IrYGe(110) surface (Pnma), thickness t = 5.4 Å by optB88-vdW (remark: doubtful: it includes the strain energy of another functional's geometry) -> E_surf 1.9 J m-2
IrGe4 (P3_121), substitutional Cr impurity at the Ge site (site 1 of 3), 1 out of 24 by r2SCAN meta-GGA -> substitution energy 0.1 eV
ordered In0.25Ga0.75P0.75Sb0.25 (Pm), substitutional Si impurity at the In site, 1 out of 4 by HSE06 hybrid DFT (remark: doubtful: it includes the strain energy of another functional's geometry) -> substitution energy 1.1 eV
ZnCd5O6 (C2/m), substitutional Bi impurity at the Cd site (site 2 of 3), with 20% bismuth by rev-vdW-DF2 -> computed widest band gap in the vicinity of the Fermi level 1.276 eV, computed energy separation between the highest filled and lowest empty states 0.000 eV; vs observed: ZnCd5O6 (alloy, Fm-3m): optical gap 2.88 eV (film, optical absorption)
PtZnLa2O6 (R-3) by GGA-PBEsol -> lowest q = 0 optical phonon frequency ν_opt (minus sign if imaginary) 40.84 cm⁻¹
Ti5C4O(001) surface (Immm), thickness t = 22.8 Å by GGA-PBEsol -> electronic DOS in a window of about ±0.2 eV centered on the Fermi energy 0.270 states/eV per atom
iron indium sulfide(101) surface (I-42m), thickness t = 4.9 Å by r2SCAN meta-GGA (remark: doubtful: it includes the strain energy of another functional's geometry) -> E_surf 0.4 J m-2
Mo3Nb2S7Se3 (Cm), neutral antisite Nb on the Mo sublattice (next to 3 S and 3 Se), 45 atoms per supercell by optB88-vdW (remark: doubtful: the average over energy may be far from the value at the Fermi level itself, and can even change the other way) -> electronic DOS in a window of about ±0.4 eV centered on the Fermi energy 0.373 states/eV per atom
InZr2N (R-3m) by HSE12s -> computed band gap 0.0 eV
Ga6CuPd5(010) surface (Cmmm), thickness t = 13.0 Å by r2SCAN meta-GGA -> average nearest-neighbor distance ⟨dNN⟩ 2.600 angstrom, film thickness t from the outermost nuclear positions 11.15 angstrom, separation of the closest pair of atoms 2.557 angstrom
zinc cyanamide (C2), substitutional Ge impurity at the N site, 1 out of 16 by r2SCAN+rVV10 -> computed widest band gap in the vicinity of the Fermi level 1.574 eV, computed energy separation between the highest filled and lowest empty states 0.543 eV; vs observed: undoped ZnCN2 (I-42d): band gap 4.32 eV (indirect gap)
Zr3GeO8 (I-42m), substitutional Se impurity at the Ge site, 1 out of 4 by r2SCAN meta-GGA -> substitution energy 5.1 eV
W3TaSe5Te3 (P3m1), substitutional As impurity at the Se site (site 1 of 5), 1 out of 15 by rev-vdW-DF2 (remark: doubtful: it includes the strain energy of another functional's geometry) -> substitution energy 1.3 eV
RhNaSe2 (R-3m), substitutional Ni impurity at the Rh site, 1 out of 7 by HSE06 hybrid DFT (remark: doubtful: it includes the strain energy of another functional's geometry) -> substitution energy 0.9 eV
Ga2Ca2O5 (Ima2), substitutional Ge impurity at the O site (4-fold site), 1 out of 20 by DFT-LDA (remark: doubtful: it includes the strain energy of another functional's geometry) -> substitution energy 9.5 eV
Sc8GeAs5 (I-4), substitutional P impurity at the As site (site 1 of 2), 1 out of 10 by r2SCAN meta-GGA -> electronic DOS in a window of about ±0.4 eV centered on the Fermi energy 0.853 states/eV per atom
ordered Na0.25Li0.75S (C222) by GGA-PBEsol -> formation enthalpy -0.9 eV atom⁻¹
GaCrMg14 (P-6m2) by HSE06 hybrid DFT -> electronic DOS in a window of about ±0.4 eV centered on the Fermi energy 0.312 states/eV per atom, degree of spin polarisation around EF -6.30 %, largest on-site spin moment 4.357 μB
ordered Cs0.75Na0.25Pb (Cm) by r2SCAN meta-GGA -> lattice parameter a 14.90 angstrom, length of lattice vector b 22.32 angstrom, c lattice constant 9.518 angstrom
InAg3Au (R3m), substitutional Mg impurity at the In site, 1 out of 7 by BEEF-vdW (remark: doubtful: it includes the strain energy of another functional's geometry) -> substitution energy -0.6 eV
IrGe(100) surface (Pnma), thickness t = 13.9 Å by PET-OMat-S (machine-learned potential) -> E_surf 1.9 J m-2
alpha-cristobalite SiO2 (P41212), (001) surface, 8.8 Å film by HSE06 hybrid DFT -> computed smallest direct gap 5.476 eV; vs observed: bulk SiO2 (P42/mnm): optical gap 8.75 eV (single crystal, 290 K, optical absorption threshold)
Cu2AuSbS4 (I-42m), substitutional Mg impurity at the Au site, 1 out of 4 by r2SCAN meta-GGA -> substitution energy -2.8 eV
MoNbS3Se (Cm) by DFT-LDA -> electronic DOS in a window of about ±0.4 eV centered on the Fermi energy 0.416 states/eV per atom, largest on-site spin moment 0.001 μB